Compound; Space group; System; Functional; Remark; Result; experiment
In2Se; C2/m; on the lattice of In2Te; PET-OMat-S (machine-learned potential); "doubtful: it relaxed to a cell whose proportions differ from the given one's by over 8%; without LO-TO splitting"; highest optical phonon frequency at Γ 124 cm-1; -
tetragonal Mg₂CdZnO₄; No. 121; ε_biax = +2.4% in the (001) plane; DFT-PBEsol; -; "lowest zone-center optical phonon frequency (negative if imaginary) 120.8 cm-1; average high-frequency dielectric constant 4.238; orientationally averaged refractive index in the long-wavelength limit 2.059"; -
rhombohedral CaGeO₃; No. 148; -; DFT (LDA); -; average volume per atom 11.3 Å^3/atom; CaGeO3 (Pnma): volume 10.32 Å³/atom (diffraction)
Sc2AgCu; Cmcm; -; N12; -; enthalpy of formation -0.16 eV atom⁻¹; -
orthorhombic Sc₅AlN₆; No. 47; -; SevenNet-0 (machine-learned potential); -; average volume per atom 11.0 Å^3/atom; -
trigonal In₅AlN₆; No. 156; -; GFN1-xTB (tight binding); -; average volume per atom 16.6 Å^3/atom; -
cubic AlAs; -; under an applied pressure of 6 GPa; DFT (LDA); -; "Hill-averaged shear modulus GH 41.01 GPa; VRH Young's modulus 108.2 GPa; elastic stiffness coefficient c11 135.2 GPa; elastic stiffness coefficient c12 82.64 GPa; elastic stiffness coefficient c44 55.23 GPa"; "AlAs (F-43m) at ambient pressure: shear modulus 42.4 GPa, Young's modulus 116 GPa, C12 57 GPa; AlAs (zinc blende, F-43m) at ambient pressure: C44 59.9 GPa (77 K); AlAs (zincblende, F-43m) at ambient pressure: C11 119.9 GPa"
hexagonal AgCuGa; No. 187; -; SevenNet-0 (machine-learned potential); without LO-TO splitting; highest optical phonon frequency at Γ 169 cm-1; -
ordered chalcopyrite ZnSnP₂; -; -; DFT-PBEsol; -; "lowest zone-center optical phonon frequency (negative if imaginary) 80.18 cm-1; orientation-averaged phonon thermal conductivity at 300 K 38.90 W/m·K; κL (⊥ c, 300 K) 37.94 W/m·K; c-axis component of the lattice thermal conductivity tensor at 300 K 40.81 W/m·K; direction-averaged lattice contribution to the thermal conductivity at 300 K with every element isotopically pure 44.87 W/m·K"; thermal conductivity 4.2 W/(m K) (polycrystal, 300 K, flash thermal diffusivity)
trigonal YScCu₂Ga₂; No. 164; under an applied pressure of 3 GPa; DFT-r2SCAN; without LO-TO splitting; highest optical phonon frequency at Γ 254 cm-1; -
tetragonal NaBTiO₄; No. 82; -; DFT-PBEsol; -; lowest zone-center optical phonon frequency (negative if imaginary) 122.3 cm-1; -
tetragonal Sr₄MgTe₅; No. 139; -; DFT-r2SCAN; -; average volume per atom 35.7 Å^3/atom; -